wurtzite germanium carbide / PBEsol+D3(BJ) / calculated direct gap Eg,dir: 3.177 eV
cubic tripotassium antimonide / GW (G₀W₀@PBE) / calculated direct gap Eg,dir: 1.412 eV; vs experiment: band gap 1.4 eV (cubic, p-type)
cristobalite-type boron arsenate, at 5 gigapascals / mBJ / calculated direct gap Eg,dir: 7.100 eV
α-MgH2 (P42/mnm), -0.5% uniaxial strain along [110] / GW (G₀W₀@PBE) / calculated direct gap Eg,dir: 6.703 eV
trigonal magnesium cadmium sulfide (MgCdS2) (P3m1, no. 156) / HSE06@PBE / calculated direct gap Eg,dir: 2.969 eV
trigonal MgSSeZn (P3m1, no. 156), -0.5% biaxial strain parallel to (0001) / PBE0@PBE / calculated direct gap Eg,dir: 3.479 eV
cubic potassium metatantalate, ε = -4.5% along [001], all other strain components zero / HSE06@PBE / calculated direct gap Eg,dir: 4.552 eV; vs experiment: unstrained KTaO3 (Pm-3m): smallest direct gap 4.35 eV (single crystal, spectroscopic ellipsometry)
trigonal beryllium zinc sulfide (BeZnS2) (P3m1, no. 156), -1.5% biaxial strain parallel to (0001) / PBEsol / calculated direct gap Eg,dir: 3.076 eV
tetragonal cesium sodium sulfide (CsNaS) (P4/nmm, no. 129), at 1 gigapascals / HSE06@PBE / calculated direct gap Eg,dir: 3.805 eV
rhombohedral indium aluminum nitride (InAlN2) (R3m, no. 160) / optB86b-vdW / calculated direct gap Eg,dir: 0.887 eV; vs experiment: Al0.5In0.5N (alloy, wurtzite, P63mc): optical gap 2.56 eV (film, sputtered on sapphire, degenerate n-type 10^20-10^21 cm-3, Burstein-Moss shifted)
zinc-blende boron monophosphide, at 20 gigapascals / GW (G₀W₀@PBE) / calculated direct gap Eg,dir: 4.485 eV; vs experiment: BP (F-43m): smallest direct gap 4.25 eV (film, photo- and electroreflectance)
wurtzite MgO (P63mc) / RPBE / calculated direct gap Eg,dir: 3.413 eV; vs experiment: MgO (rocksalt, Fm-3m): band gap 7.77 eV (300 K)
rhombohedral C2GeSi (R3m, no. 160) / PBE / calculated direct gap Eg,dir: 2.110 eV
α-aluminium trifluoride, +3% biaxial strain parallel to (0001) / PBEsol+D3 / calculated direct gap Eg,dir: 7.474 eV; vs experiment: unstrained AlF3 (R-3c): band gap 11.0 eV (approximate value)
tetragonal gallium scandium indium nitride (GaScIn2N4) (I-4m2, no. 119) / PW91 (remark: doubtful: the gap is so narrow that the bands may be crossed or inverted) / calculated direct gap Eg,dir: 0.570 eV
fluorite CdF2 (Fm-3m), on the lattice of CaF2 / PBEsol / calculated direct gap Eg,dir: 3.348 eV; vs experiment: unstrained CdF2 (Fm-3m): smallest direct gap 8.7 eV